C20H20Cl2N2O4 (P-1): theory against experiment

Volume: calculated: r²SCAN+rVV10 9.58 Å³/atom | expt.: 10.02 Å³/atom (100 K, diffraction)